We ran LDA on fluorite-type Al2Cu (Fm-3m) and found that its average DOS within approximately ±0.2 eV of the Fermi level is 0.281 states/eV per atom and its ⟨v_F⟩ is 11.50 10⁵ m/s.
We ran LDA on Ir and found that its average DOS within approximately ±0.2 eV of the Fermi level is 0.893 states/eV per atom, its ⟨v_F⟩ is 8.091 10⁵ m/s, its G_Hill is 254.3 GPa, its Young's modulus (Voigt–Reuss–Hill average) is 631.7 GPa, its elastic stiffness constant C11 is 676.9 GPa and its elastic stiffness constant C12 is 273.7 GPa. Measurements on it find a shear modulus of 217 GPa, a Young's modulus of 517 GPa (polycrystal, annealed), a C11 of 580 GPa (single crystal, 300 K) and a C12 of 242 GPa (fcc, 298 K).
We ran WC on a two-dimensional (2D) nanosheet of NbSe2 and found that its average DOS within approximately ±0.2 eV of the Fermi level is 0.696 states/eV per atom.
When C54 TiSi2 (Fddd) (+3% uniaxial strain along [001]) is calculated with MS2, the average DOS within approximately ±0.2 eV of the Fermi level is 0.377 states/eV per atom.